Calculated properties

PBE predicts that KCrSe2 (No. 166) ((0001) biaxial strain, ε = +1%) has a strain component in the direction normal to (0001) of -0.671 %.
PBE predicts that Na2AlBC2 (No. 187) (at 2 GPa) has a computed band gap Eg of 0.00 eV.
PBE predicts that ZrTa2Mn3Si6 (No. 71) has a volume of 13.8 Å³/atom.
PBE+D3(BJ) gives Sb2Te3 (C2/c) a volume of 29.8 Å³/atom. Measurements on Sb2Te3 (R-3m) find a volume of 31.24 Å³/atom (diffraction).
rVV10 predicts that MoReS3Se (No. 6) has a mean density of states in a window of roughly ±0.2 eV centred on EF of 0.533 states/eV per atom.
LDA predicts that hcp Al (P63/mmc) (+1.5% shear strain between [1-100] and [11-20]) has a minimum optical phonon frequency ω_min at the Γ point (imaginary modes negative) of 144.9 cm⁻¹.
PET-OMat-S (machine-learned potential) gives V4HCl (No. 2) a bulk modulus of 112 GPa.
PBE gives CsYV2O6 (No. 123) a volume of 11.9 Å³/atom.
RPBE gives Mn2P2O7 (No. 14) ((001) biaxial strain, ε = -1.6%) (remark: not the ground state) a me* of 3.57 mₑ.
EAM (force field) predicts that Co3Fe (No. 164) has an elastic stiffness c44 of 48.01 GPa, a νH of 0.358, an isotropic aggregate VP of 5.214 km/s, a polycrystalline transverse sound velocity of 2.450 km/s and an elastic Debye temperature θD of 367.0 K.
PBE predicts that Sr3P4 (Fdd2) (+3% uniaxial strain along [001]) has a computed direct band gap of 1.209 eV.
LDA gives AlBN2 (P-6m2) a heat of formation of -0.76 eV/atom.
PBE gives ordered MnS0.5Se0.5 (No. 21) (strained +2.25% in shear between [001] and [100]) a mean nearest-neighbour distance of 2.411 Å, a shortest Mn nearest-neighbour distance of 2.379 Å and a longest center-to-vertex distance in the Mn coordination polyhedron of 2.510 Å.
PBE+D3(BJ) predicts that ordered Cd0.5Zn0.5O (No. 156) (remark: doubtful: so small a gap may close between the k-points) has a computed band gap Eg of 0.03 eV.
PBEsol gives delta′-Ti2N (I41/amd) (at 2.5 GPa) a mean density of states in a window of roughly ±0.2 eV centred on EF of 0.417 states/eV per atom.
SCAN gives Ti2NbVO8 (No. 12) (remark: doubtful: it includes the strain energy of another functional's geometry) a heat of formation of -3.08 eV/atom.
PBEsol gives BaTl2 (No. 194) ((0001) biaxial strain, ε = +1%) a strain component in the direction normal to (0001) of -0.693 %.
PET-MAD-S 1.6 (machine-learned potential) predicts that NiAgCu2 (No. 119) (uniaxially strained by -1.2% along [110]) has a volume of 12.6 Å³/atom.
HSEsol predicts that TaAs (No. 109) (remark: doubtful: the step to a band edge, which was taken from another method's bands, may not hold here) has a computed band gap Eg of 0.00 eV.
LDA predicts that ordered HgS0.5Se0.5 (No. 166) has a volume of 21.0 Å³/atom.
revPBE gives AgAu2 (No. 71) ((001) biaxial strain, ε = -3%) a mean density of states in a window of roughly ±0.2 eV centred on EF of 0.274 states/eV per atom and an average Fermi velocity of 11.97 10⁵ m/s.
PBE predicts that Ga6P5As (Pmm2) (-0.8% biaxial strain in the (100) plane) has a computed band gap Eg of 1.39 eV.
LDA gives AgTaO3 (Pm-3m) (+3% biaxial strain in the (001) plane) a me* of 0.32 mₑ.
PBEsol gives zinc-blende SnC a computed band gap Eg of 0.74 eV.
optB88-vdW gives MgCdSnGeO6 (No. 146) ((0001) biaxial strain, ε = +1.5%) a hole effective mass mh* harmonically averaged over directions of 2.146 mₑ.
PBEsol gives MgCd2ZnO4 (No. 156) a lattice parameter a of 3.389 Å, a unit-cell parameter c of 11.17 Å, a density ρ of 5.656 g/cm3 and a mean nearest-neighbour distance of 2.038 Å.
PBE predicts that CsPbBr2Cl (No. 123) ((110) biaxial strain, ε = -2%) has a computed band gap Eg of 1.66 eV. Measurements on unstrained CsPbBr2Cl (phase not stated) find a band gap of 2.57 eV (polycrystal).
PBE predicts that ordered In0.5Ga0.5Sb (No. 156) (uniaxially strained by -1.5% along [1-100]) has a strain energy per atom of 1.375 meV/atom and a tension-positive uniaxial stress of -0.852 GPa.
PET-MAD-S 1.6 (machine-learned potential) gives Hg2PBr (No. 160) a volume of 29.8 Å³/atom.
PBEsol predicts that InBAsSb (No. 25) has a lattice parameter a of 3.428 Å, a unit-cell edge length b of 4.049 Å, a unit-cell parameter c of 6.420 Å, a density ρ of 6.006 g/cm3, a mean nearest-neighbour distance of 2.280 Å and a shortest B nearest-neighbour distance of 2.066 Å.
optB88-vdW gives Pt2SSe3 (C2/m) (remark: doubtful: it relaxed to a cell whose proportions differ from the given one's by over 8%) a heat of formation of -0.41 eV/atom.
PBEsol gives CrFe3O6 (No. 146) a computed band gap Eg of 0.28 eV.